DFT results

At the GGA-PBEsol level, GaFeO3 (P63/mmc) (parallel magnetic moments) shows a net spin moment of 1.00 Bohr magnetons per atom. In the lab, GaFeO3 (orthorhombic Pc2_1n, Pna21) shows a saturation moment per atom of 0.09 μB (ceramic, 5 K, vibrating sample magnetometry).
At the GGA-PBEsol level, NpSi (P21/m) (+4.5% biaxial strain in the (100) plane) (remark: doubtful: this method may have relaxed the cell to another structure than the given one) shows a longest Np bond length in the first coordination shell of 3.066 Å.
According to r²SCAN, SnGe (C2/m) has a d_min(Ge–first shell) of 2.588 Å and a longest Ge bond length in the first coordination shell of 2.588 Å.
According to HSE12, AlNaSe2 (I-42d) (lattice parameters set to AgAlSe2 values) has a computed energy band gap of 4.56 eV.
At the optB88-vdW level, Li2TeI6 (R-3) shows a direction-averaged hole mass m_h (harmonic mean) of 1.377 m_0, a G_VRH of 8.44 GPa, a VRH-averaged elastic modulus E of 21.29 GPa, a C11 of 34.01 GPa and a C12 of 9.51 GPa.
At the SevenNet-l3i5 (machine-learned potential) level, Ni5Ta (F-43m) shows a G_VRH of 59.49 GPa, a VRH-averaged elastic modulus E of 162.4 GPa, a C11 of 269.1 GPa, a C12 of 166.0 GPa, a C44 of 65.43 GPa and a ν_H of 0.365.
At the GGA-PBEsol level, SnBeNa2P2 (P3m1) shows a computed minimum direct band gap of 1.360 eV.
At the HSE06+D3 level, C5H5FIN (P21/m) (pressurized to 1.5 GPa) (remark: doubtful) shows a direction-averaged hole mass m_h (harmonic mean) of 1.710 m_0.
According to MACE-MPA-0 (machine-learned potential), RuMn3V4 (Pmmm) has a formation energy from the elements of -0.29 eV atom⁻¹.
According to HSE06+D3(BJ), InAlTeSe2 (Cm) has an average electron effective mass of 0.15 m_0.
At the GGA-PBEsol level, Ta2Y3N5O2 (I4/mmm) (pressurized to 15 GPa) (remark: doubtful: the gap is so narrow that the bands may be inverted) shows an average electron effective mass of 0.08 m_0.
According to HSE, Hf2ZrPd4Ge2Si2 (Immm) has a mean atomic volume of 16.3 Å3/atom.
At the OFR2 level, InB4Sb5 (Imm2) (remark: doubtful: it includes the strain energy of another functional's geometry) shows a formation energy from the elements of 0.33 eV atom⁻¹.
At the r²SCAN level, ε-SnAg3 (Pmmn) (+1% isotropic strain within the (100) plane) shows a mean atomic volume of 19.0 Å3/atom. Measurements on unstrained SnAg3 (Pmmn) find a volume of 18.49 Å³/atom (diffraction).
At the r2SCAN+D3(BJ) level, Sn2ZrS4Se2 (Cm) shows a computed energy band gap of 0.75 eV.
According to GGA-PBEsol, Cd6MgTe7 (R3m) has a mean atomic volume of 34.1 Å3/atom.